Simulation summary

Task: estimate the optB86b-vdW result for trigonal Po1 Se2 (P$\bar{3}$m1).
Answer: magnetic moment per atom 0.00 Bohr magnetons per atom

Task: estimate the r2SCAN+rVV10 result for cubic Cu1 Li2 Sb1 (F$\bar{4}$3m).
Answer: K$_{0}$ 59 GPa

Task: estimate the r2SCAN+U result for cubic F6 In2 Li1 Mo1 (Fm$\bar{3}$m).
Answer: ρ$_{calc}$ 5.10 g/cc and energy above the convex hull of competing phases 77 meV/atom

Task: estimate the DFT (r2SCAN) result for a (310) slab of tetragonal Bi1 P1 Sn4 Te4 (I4/m).
Answer: electron work function 4.16 eV

Q: What does DFT (r2SCAN) give for orthorhombic Bi$_{4}$Ti$_{3}$O$_{12}$ (Aea2)?
A: The volume is 12.9 Å³ per atom.
As measured, Bi4Ti3O12 (Fmmm) has a volume of 12.97 Å³/atom (diffraction).

Task: estimate the DFT (r2SCAN) result for cubic BaF$_{2}$ (Fm$\bar{3}$m).
Answer: ρ$_{calc}$ 4.90 g/cc, energy above the convex hull of competing phases -848 meV/atom and E$_{coh}$ 5.45 eV atom⁻¹
As measured, it has a density of 4.88 g/cm³ (fluorite, single crystal, theoretical (X-ray) density) and a cohesive energy of 366.7 kcal/mol.

Task: estimate the r2SCAN+D4 result for PtIrTe2 (R3m).
Answer: ρ$_{calc}$ 11.66 g/cc and total density of states (TDOS) at E$_{F}$ 0.542 per eV per atom

Q: What does DFT (r2SCAN) give for HfTiV4 (F-43m)?
A: The E$_{form}$ is 0.07 eV atom⁻¹.

Task: estimate the r2SCAN with the coupling to phonons result for rhombohedral Ca2 N1 (R$\bar{3}$m).
Answer: r2SCAN electronic specific heat coefficient γ, including any spin-orbit correction 2.05 mJ/(mol K²)

Task: estimate the r2SCAN+U result for rhombohedral Au1 Co2 Cu1 O4 (R$\bar{3}$m).
Answer: ρ$_{calc}$ 8.82 g/cc and energy above the convex hull of competing phases 44 meV/atom

Q: What does DFT (r2SCAN) give for trigonal Ga1 N1 O1 Zn1 (P3m1)?
A: The E$_{form}$ is -1.15 eV atom⁻¹.

Task: estimate the hybrid DFT (HSE06) result for rhombohedral La3 O6 Sc1 (R$\bar{3}$).
Answer: theoretical E$_{g}$ (direct) 5.63 eV, ρ$_{calc}$ 5.64 g/cc and energy above the convex hull of competing phases 32 meV/atom

Task: estimate the r2SCAN+rVV10 result for rhombohedral Ba4 Bi3 O12 Th1 (R$\bar{3}$) (NSP calculation).
Answer: E$_{form}$ -2.46 eV atom⁻¹

Q: What does r2SCAN+rVV10 give for a (110) slab of orthorhombic Ag1 Cd1 Cs1 Te2 (Pnma) (remark: perhaps lowered by a distortion)?
A: The γ$_{surf}$ is 0.40 J/m².

Task: estimate the a model fitted to full electron-phonon transport (PBEsol, on bands fitted to HSE06's) result for CdIn2SiP4 (I-42m) (carriers: electrons).
Answer: highest direction-averaged electron power factor (PF), modelled by a fit to full matrix elements 12 μW/(cm K²)

Q: What does r2SCAN, from the elastic constants give for rhombohedral Ge1 Li3 Sb3 Te7 (R3)?
A: The compressional wave speed in the polycrystal is 2.95 km/s, the polycrystalline transverse sound velocity is 1.76 km/s and the Θ$_{D}$ (elastic) is 188 K.

Q: What does r2SCAN, without spin-orbit coupling, over all directions give for Ca2OBr2 (Ibam)?
A: The m$_{e}$* is 0.61 m₀.

Q: What does DFT (r2SCAN) give for Li2BC (R3m) (spin-orbit: if heavy)?
A: The Allen-Dynes logarithmic average frequency ω$_{ln}$ (r2SCAN, any SOC correction included) is 50.7 meV and the electron–phonon coupling constant times mean square phonon energy (r2SCAN, including any spin–orbit correction) is 1263 meV².

Task: estimate the Boltzmann equation in r2SCAN result for monoclinic ordered Hf$_{0.25}$Zr$_{1.75}$O$_{3}$S (P2$_{1}$).
Answer: wave-like tunneling fraction of the lattice thermal conductivity at 300 K from the Boltzmann transport equation with r2SCAN 13.33 %, lattice thermal conductivity anisotropy ratio κ$_{max}$/κ$_{min}$ at 300 K (BTE, r2SCAN) 2.27, lattice thermal conductivity along the least conductive direction at 300 K (BTE, r2SCAN) 3.50 W m-1 K-1, mode-averaged phonon linewidth normalized by frequency at 300 K with the r2SCAN meta-GGA 1.6 % and average lattice thermal conductivity at 300 K (r2SCAN) 6.05 W m-1 K-1

Task: estimate the r2SCAN+rVV10 result for HfBeGe (P63/mmc).
Answer: theoretical band gap 0.00 eV

Q: What does DFT (r2SCAN) give for rhombohedral Be1 I12 Zr6 (R$\bar{3}$)?
A: The volume is 34.4 Å³ per atom.

Task: estimate the r2SCAN+rVV10 result for trigonal Sb1 Se2 (P$\bar{3}$m1).
Answer: min ω$_{opt}$(Γ) 118 cm^-1 and maximum zone-center phonon frequency without the nonanalytic correction 244 cm^-1

Task: estimate the Boltzmann equation in r2SCAN result for tetragonal Al2 F2 O4 Si1 (P4$_{2}$/mnm) (temperature: 300, grain: 20).
Answer: lattice thermal conductivity (κ$_{xx}$ + κ$_{yy}$ + κ$_{zz}$)/3 at 300 K (r2SCAN, BTE) 24.53 W m-1 K-1, lattice thermal conductivity along the least conductive direction at 300 K (BTE, r2SCAN) 22.98 W m-1 K-1, lattice thermal conductivity anisotropy ratio κ$_{max}$/κ$_{min}$ at 300 K (BTE, r2SCAN) 1.10, mean fractional phonon linewidth at T = 300 K from r²SCAN Boltzmann transport calculations 0.76 %, wave-like tunneling fraction of the lattice thermal conductivity at 300 K from the Boltzmann transport equation with r2SCAN 2.81 % and direction-averaged κ$_{L}$ (r2SCAN, 300 K, 20 nm grains) 11.0 W m-1 K-1
Experimentally, Al2 F2 O4 Si1 (topaz, Pnma) has a thermal conductivity of 23.4 W/(m K) (273 K, mineral).

Task: estimate the r2SCAN+D4 result for triclinic F6 Ge1 O18 S6 Se2 Te2 (P$\bar{1}$).
Answer: K$_{0}$ 9 GPa

Q: What does DFT (r2SCAN) give for tetragonal Al8 As9 Si15 (P$\bar{4}$m2)?
A: The ρ$_{calc}$ is 3.16 g/cc, the energy above the convex hull of competing phases is 38 meV/atom, the E$_{coh}$ is 4.18 eV atom⁻¹ and the total density of states (TDOS) at E$_{F}$ is 0.10 per eV per atom.

Task: estimate the derived from AMSET without the carriers' screening of phonons (r2SCAN's bands fitted to HSE06's, with spin-orbit coupling), and from the phonons' Boltzmann equation (r2SCAN+rVV10) result for cubic Rh1 Te1 Y1 (F$\bar{4}$3m) (temperature: 300).
Answer: p-type zT_max at 600 K with κ$_{lat}$ extrapolated from 300 K 0.35

Q: What does hybrid DFT (HSE06) give for orthorhombic Cu2 Te3 Ti1 (Pmmn)?
A: The theoretical band gap is 0.97 eV.

Task: estimate the hybrid DFT (HSE06) result for rhombohedral Ag3 Ir5 S9 (R$\bar{3}$).
Answer: static dielectric constant κ 11.0

Task: estimate the Meep, on r2SCAN+U with the gap of HSE06 result for SnWO4 (Pnna).
Answer: WGP extinction ratio at 365 nm 10.7 dB and transmittance of the wire-grid polariser at a wavelength of 365 nm 80 %

Task: estimate the DFT (r2SCAN) result for tetragonal Ag1 Cu6 Zn6 (I4/mmm).
Answer: ρ$_{calc}$ 8.77 g/cc, energy above the convex hull of competing phases 15 meV/atom, E$_{coh}$ 2.78 eV atom⁻¹ and total density of states (TDOS) at E$_{F}$ 0.24 per eV per atom

Task: estimate the DFT (r2SCAN) result for rhombohedral Ag1 Ge1 Te3 Y1 (R3m).
Answer: K$_{0}$ 40 GPa

Task: estimate the r2SCAN+rVV10 result for a (100) slab of ferroelectric NaNO$_{2}$.
Answer: γ$_{surf}$ 0.34 J/m²